crystal	space group	system	measured	theory	remark	highest phonon wavenumber at q = 0 (without LO–TO splitting) [1/cm]
BaSr3O4	Pm-3m, no. 221	(001) plane strained biaxially by -2%	-	LDA+SOC	without LO-TO splitting	333
Hf3TiRh4P4	P-43m, no. 215	-	-	DFT (PBEsol)	without LO-TO splitting	317
In2Al4P3As3	P3m1	-	-	DFT (PBEsol)	without LO-TO splitting	448
alpha-ThSi2-type LaGe2	-	+1.5% axial strain along [001] at fixed cross-section	-	DFT (PBEsol)	without LO-TO splitting	214
Hf2ZrN2	R3m, no. 160	-	-	PET-MAD-S 1.6 (machine-learned potential)	without LO-TO splitting	572
Cs5CuO2Te	P4/mmm, no. 123	under an applied pressure of 1 GPa	-	DFT (r2SCAN)	without LO-TO splitting	627
Ti3W2	R-3m, no. 166	-	-	HISS	without LO-TO splitting	268
ScZn2GaAl	Imm2, no. 44	-	-	PET-OMat-S (machine-learned potential)	without LO-TO splitting	281
hexagonal diamond Si	-	under biaxial strain of +1.5% in the (0001) plane, other dimensions fixed	unstrained Si (4-layer polytype, P63/mmc): highest zone-centre phonon = 516 cm⁻¹ (powder, Raman at room temperature)	SCC-DFTB (tight binding)	without LO-TO splitting	500
GaAl4Sb5	I-4, no. 82	-	-	DFT (PBEsol)	without LO-TO splitting	310
InSnBi	F-43m, no. 216	-	-	hybrid DFT (HSE06)	without LO-TO splitting	92
Mg2Cu3S4Te	R3m, no. 160	+3% axial strain along [0001] at fixed cross-section	-	PET-OMat-S (machine-learned potential)	without LO-TO splitting	385